First-principles data

orthorhombic ordered Ga₁.₅Al₀.₅NP (Amm2) | r2SCANh | theoretical widest gap near the Fermi level: 0.418 eV | theoretical gap between filled and empty levels: 0.418 eV
rhombohedral RbTlBr₃ (R3̄) | CAM-B3LYP (remark: doubtful) | theoretical widest gap near the Fermi level: 4.471 eV
Ca4PdO6 (R-3c), S substituting for O, 1 in 24 | HISS | theoretical widest gap near the Fermi level: 3.946 eV | theoretical gap between filled and empty levels: 3.946 eV
pyrochlore Ca₂Sb₂O₇, neutral antisite Ca on the Sb sublattice (Ca_Sb), 44 atoms per supercell | DFT (r2SCAN) | theoretical widest gap near the Fermi level: 2.219 eV [experimental value: undoped Ca2Sb2O7 (Imma): band gap = 3.6 eV (powder)]
trigonal SrSnP₂O₈ (P3̄), neutral vacant O site (Va_O) (2-fold site), 36 atoms per supercell | r2SCAN+D3(BJ)-ATM | theoretical widest gap near the Fermi level: 4.507 eV | theoretical gap between filled and empty levels: 4.507 eV [experimental value: undoped SrSnP2O8 (phase not stated): optical gap = 3.76 eV (UV absorption edge, UV-Vis absorption)]
rhombohedral In₂Ga₅PAs₆ (R3m), neutral O interstitial (Oᵢ), 42 atoms per supercell | r2SCANh | theoretical widest gap near the Fermi level: 0.918 eV | theoretical gap between filled and empty levels: 0.918 eV
orthorhombic Ca₂Ga₂O₅ (Ima2), substitutional Co impurity at the Ga site (Co_Ga) (4-fold site), Co doping level: 12.5% | DFT (r2SCAN) | theoretical widest gap near the Fermi level: 1.379 eV | theoretical gap between filled and empty levels: 1.379 eV
monoclinic Ge₂TeS₂ (Cc), neutral vacant Te site (Va_Te), 30 atoms per supercell | r2SCAN0 | theoretical widest gap near the Fermi level: 2.824 eV | theoretical gap between filled and empty levels: 2.824 eV
monoclinic ZnWO₄, substitutional P impurity at the Zn site (P_Zn), 1 of 8 replaced | CAM-B3LYP (remark: doubtful) | theoretical widest gap near the Fermi level: 4.784 eV
orthorhombic GeSe₂ (Fdd2), substitutional W impurity at the Ge site (W_Ge) (site 1 of 2), 1 of 12 replaced | DFT-LDA | theoretical widest gap near the Fermi level: 0.580 eV | theoretical gap between filled and empty levels: 0.337 eV [experimental value: undoped GeSe2 (amorphous): optical gap = 2.2 eV (optical absorption)]
rhombohedral double perovskite Ba₂BiTaO₆ | MN15 | theoretical widest gap near the Fermi level: 5.333 eV | theoretical gap between filled and empty levels: 5.333 eV [experimental value: Ba2BiTaO6 (R-3): band gap = 3.2 eV (film, 40 nm, optical absorption)]
rhombohedral La₂BiFeO₆ (R3), neutral antisite Bi on the La sublattice (Bi_La) (site 2 of 2), 30 atoms per supercell | DFT (PBEsol) | theoretical widest gap near the Fermi level: 0.809 eV | theoretical gap between filled and empty levels: 0.809 eV
8H-SiC, substitutional Cd impurity at the Si site (Cd_Si) (site 3 of 4), Cd doping level: 3.12% | HSE03 | theoretical widest gap near the Fermi level: 0.926 eV | theoretical gap between filled and empty levels: 0.000 eV [experimental value: undoped SiC (8H, P63mc): band gap = 2.86 eV (indirect, exciton gap)]
SrPtWO6 (P312), neutral He interstitial, 27-atom cell | HISS | theoretical widest gap near the Fermi level: 4.302 eV | theoretical gap between filled and empty levels: 4.302 eV
wurtzite MgSe (P6₃mc) | evGW0@r2SCAN | theoretical widest gap near the Fermi level: 4.503 eV | theoretical gap between filled and empty levels: 4.503 eV [experimental value: MgSe (zincblende, F-43m): band gap = 4.0 eV]
tetragonal ordered Mg₀.₂Cd₀.₈O (I4̄), substitutional N impurity at the O site (N_O) (next to 4 Cd), 1 of 20 replaced | hybrid DFT (HSE06) | theoretical widest gap near the Fermi level: 1.156 eV | theoretical gap between filled and empty levels: 1.156 eV | net spin moment of the cell: 1 μB | largest spin moment on one atom: 0.515 μB
monoclinic BaSF (C2/m), substitutional La impurity at the Ba site (La_Ba), 1 of 8 replaced | hybrid DFT (HSE06) | theoretical widest gap near the Fermi level: 1.821 eV | theoretical gap between filled and empty levels: 1.821 eV | net spin moment of the cell: 1 μB | largest spin moment on one atom: 0.423 μB [experimental value: undoped BaSF (C2/m): band gap = 2.7 eV (optical reflectance)]
thortveitite-type Sc₂Ge₂O₇ (C2/m), substitutional Pd impurity at the Ge site (Pd_Ge), 1 of 6 replaced | hybrid DFT (HSE06) | theoretical widest gap near the Fermi level: 2.115 eV | theoretical gap between filled and empty levels: 2.115 eV
ilmenite-type ZnGeO₃ (R3̄) | r2SCAN0 | theoretical widest gap near the Fermi level: 5.628 eV | theoretical gap between filled and empty levels: 5.628 eV
Al2CS (I-42d), As substituting for S, 1 in 10 | DD-RSH-CAM | theoretical widest gap near the Fermi level: 1.404 eV | theoretical gap between filled and empty levels: 0.850 eV | net spin moment of the cell: 1 μB | largest spin moment on one atom: 0.308 μB
monoclinic ordered AgAlS₁.₅Te₀.₅ (C2), substitutional As impurity at the S site (As_S) (site 1 of 2), 1 of 12 replaced | r2SCAN+rVV10 | theoretical widest gap near the Fermi level: 1.312 eV | theoretical gap between filled and empty levels: 0.000 eV
Ga₆Te₄SeS, neutral vacant Te site (Va_Te) (site 4 of 4) in a sheet, 60 atoms per supercell | DFT-LDA | theoretical widest gap near the Fermi level: 1.045 eV | theoretical gap between filled and empty levels: 1.045 eV
double perovskite Sr₂AlTaO₆ (Fm3̄m) | r2SCANh | theoretical widest gap near the Fermi level: 4.950 eV | theoretical gap between filled and empty levels: 4.950 eV
monoclinic Zn₆S₂Se₃Te (Cm), neutral antisite S on the Se sublattice (S_Se) (site 2 of 3), 36 atoms per supercell | vdW-DF-cx | theoretical widest gap near the Fermi level: 1.222 eV | theoretical gap between filled and empty levels: 1.222 eV